Rh5Co7 in P3m1, Ag replacing Rh (site 4 of 5), doped with 6.67% silver by HSE06 hybrid DFT → maximum local spin moment 2.301 μ_B
PrAlH6 in R-3m, (11-20) face, thickness t = 12.6 Å by DFT (PBEsol) → vertical distance between the film's topmost and bottommost nuclei 11.76 angstrom, minimum interatomic distance 1.706 angstrom
Li3Ag4Au4 in Cm by vdW-DF-cx (remark: doubtful: it includes the strain energy of another functional's geometry) → excess enthalpy over a mechanical mixture of C2/m Li3Au8 and C2/m Li3Ag8 -33.48 meV atom⁻¹
Sn2SiGeO8 in C2 by DFT (PBEsol) → formation energy from the elements -1.82 eV atom⁻¹
Mo3Al2C in P4_132 by rMS-RPBEl (remark: doubtful: it includes the strain energy of another functional's geometry) → formation energy from the elements -0.17 eV atom⁻¹
MoPtNi2 in I4/mmm, (100) face, thickness t = 5.6 Å by DFT-LDA → density of states within about 0.2 eV of the Fermi energy 1.169 states/eV per atom
LaPd4Sn2 in P4_2/mnm, (100) face, thickness t = 12.0 Å by MS0 → calculated band gap 0.00 eV
In6Ga2PtO8 in Fm-3m by r2SCAN meta-GGA → a 10.03 angstrom; vs experimental value: a = 10.013 Å (powder, diffraction)